DFT results

1. beta1-Cu3Al (Fm-3m): HSE06 average DOS within approximately ±0.4 eV of the Fermi level 0.220 states/eV per atom
2. FeIr2Rh (I-4m2, #119): optB88-vdW average DOS within approximately ±0.2 eV of the Fermi level 1.031 states/eV per atom, ⟨v_F⟩ 3.480 10⁵ m/s, spin polarization near E_F 6.35 %, maximum site-projected spin moment 2.663 Bohr magnetons
3. PdSn2 (Fm-3m): PET-MAD-S 1.6 (machine-learned potential) longitudinal wave velocity of the polycrystalline aggregate 3.599 km s⁻¹, S-wave velocity of the polycrystalline material 1.591 km s⁻¹, θ_D from elastic constants 188.3 K [lab value: PdSn2 (tetragonal, I41/acd): Debye temperature 172.2 K (calorimetric, low-temperature heat capacity)]
4. Pt2Sn3 (P63/mmc), Ni substituting for Sn (10-fold site), 16.7% Ni: r²SCAN average DOS within approximately ±0.4 eV of the Fermi level 0.425 states/eV per atom, spin polarization near E_F -20.24 %, M_tot per cell 1.175 Bohr magnetons, maximum site-projected spin moment 0.941 Bohr magnetons
5. (110)-oriented TaAu5 surface (C2/m, #12), 5.6 Å film: r²SCAN work function 4.8 eV
6. PbSb2O6-type CaSb2O6 (P-31m): r²SCAN electron effective mass 0.41 mₑ
7. A15 Cr3Ir, ruthenium substitutional on chromium (Ru(Cr)), 1 in 24: GGA-PBEsol average DOS within approximately ±0.4 eV of the Fermi level 1.302 states/eV per atom
8. normal spinel magnesium aluminium oxide, bismuth substitutional on magnesium (Bi(Mg)), 1 in 8: GGA-PBEsol computed max. energy gap near E_F 3.635 eV, computed energy gap between occupied and unoccupied states 0.000 eV
9. SrMoNiP2 (I-4m2, #119), neutral missing phosphorus atom (v(P)), 25-atom cell, from the pure elements: PET-OMat-S (machine-learned potential) energy of formation 3.5 eV
10. La3CrAlS7 (P63), neutral La interstitial, 24-atom cell, from the pure elements: r²SCAN+rVV10 (remark: doubtful: the cells may differ in a second way, such as a distortion that only some of them made, so their differences needn't come from the stated change) energy of formation 1.8 eV
11. (010)-oriented dimagnesium tricarbide surface (C2/m, #12), 14.0 Å film: r²SCAN ionization energy 4.2 eV
12. V6PtNi (Pm-3, #200), neutral nickel antisite on the platinum site (Ni(Pt)), 32-atom cell, from the pure elements: vdW-DF2 (remark: doubtful: it includes the strain energy of another functional's geometry) energy of formation 0.4 eV
13. MoPt6Ni5 (Cmmm, #65), gallium substitutional on platinum (Ga(Pt)) (next to 2 Mo, 6 Ni and 4 Pt), 1 in 18: BEEF-vdW (remark: doubtful) M_tot per cell 5.401 Bohr magnetons
14. (010)-oriented PuOsB4 surface (Cmmm, #65), 14.1 Å film: HSE06 (remark: not the ground state) average DOS within approximately ±0.2 eV of the Fermi level 0.161 states/eV per atom, spin polarization near E_F 18.28 %, maximum site-projected spin moment 4.485 Bohr magnetons
15. Mg2Ir5B2As (P4/mbm), neutral Mg-on-Ir antisite (14-fold site), 40-atom cell, from the pure elements: SevenNet-0 (machine-learned potential) energy of formation -0.3 eV
16. La6As2P3S (P-1, #2): GGA-PBEsol average DOS within approximately ±0.4 eV of the Fermi level 0.217 states/eV per atom
17. WMo2VS8 (P3m1, #156): HSE12s maximum site-projected spin moment 1.175 Bohr magnetons
18. MgMnRh2 (P4/mmm, #123), iron substitutional on manganese (Fe(Mn)), 1 in 8: optB88-vdW average DOS within approximately ±0.4 eV of the Fermi level 0.690 states/eV per atom, spin polarization near E_F -5.90 %, M_tot per cell 0.205 Bohr magnetons, maximum site-projected spin moment 3.289 Bohr magnetons
19. BeAg2SnTe4 (I-42m, #121), mercury substitutional on silver (Hg(Ag)), 1 in 8: r²SCAN (remark: doubtful: the average over energy may be far from the value at the Fermi level itself, and can even change the other way) average DOS within approximately ±0.4 eV of the Fermi level 0.195 states/eV per atom
20. Ta4HfV3C6 (P1, #1): SevenNet-l3i5 (machine-learned potential) formation energy from the elements -0.6 eV/atom
21. AgSnCl3 (R-3, #148): r²SCAN formation energy from the elements -0.9 eV/atom
22. Na2Li2PbSb2 (R-3m, #166): optB88-vdW harmonic mean of the directional hole effective masses 0.445 mₑ
23. kotulskite (palladium monotelluride), niobium substitutional on palladium (Nb(Pd)), 1 in 16: r²SCAN lattice constant a 4.193 angstrom, unit-cell edge length c 5.761 angstrom, mean dopant-site bond length (CN = 8) 2.845 angstrom, volume change per atom 0.911 %
24. (001)-oriented CaZnSn surface (Pnma, #62), 4.0 Å film: r²SCAN ionization energy 2.9 eV
25. InGaAl2N4 (I-42m, #121), silicon substitutional on aluminum (Si(Al)), 1 in 8: SOGGA computed max. energy gap near E_F 1.770 eV, computed energy gap between occupied and unoccupied states 0.000 eV
26. (100)-oriented ScRuPtSn surface (I-4m2, #119), 10.7 Å film: optB88-vdW computed band gap E_g 0.0 eV
27. Y6CuBi2 (P31m, #157), neutral native bismuth interstitial (Bi(i)), 27-atom cell, from the pure elements: r²SCAN energy of formation 0.0 eV
28. C15 TaCo2, antimony substitutional on cobalt (Sb(Co)), 1 in 16: r²SCAN average DOS within approximately ±0.4 eV of the Fermi level 1.012 states/eV per atom, spin polarization near E_F 1.64 %, M_tot per cell 24.47 Bohr magnetons, maximum site-projected spin moment 1.571 Bohr magnetons
29. RuCo (P3m1, #156), manganese substitutional on cobalt (Mn(Co)) (site 1 of 5), 20% Mn: rev-vdW-DF2 average DOS within approximately ±0.4 eV of the Fermi level 1.145 states/eV per atom, spin polarization near E_F -5.62 %, M_tot per cell 3.827 Bohr magnetons, maximum site-projected spin moment 1.401 Bohr magnetons
30. Ga8P5As3 (R3m, #160), neutral arsenic antisite on the gallium site (As(Ga)) (site 2 of 8), 48-atom cell, from the pure elements: r²SCAN energy of formation 2.7 eV
31. Zn3Ga5 (R-3m, #166): HISS (remark: doubtful) average DOS within approximately ±0.4 eV of the Fermi level 0.305 states/eV per atom
32. Mg2Nb2O7 (P-1, #2), neutral magnesium antisite on the niobium site (Mg(Nb)) (6-fold site), 44-atom cell: HSE06 mean radial displacement of the defect's first coordination shell (positive outward) 0.016 angstrom, maximum displacement of a host atom from its unrelaxed position 0.496 angstrom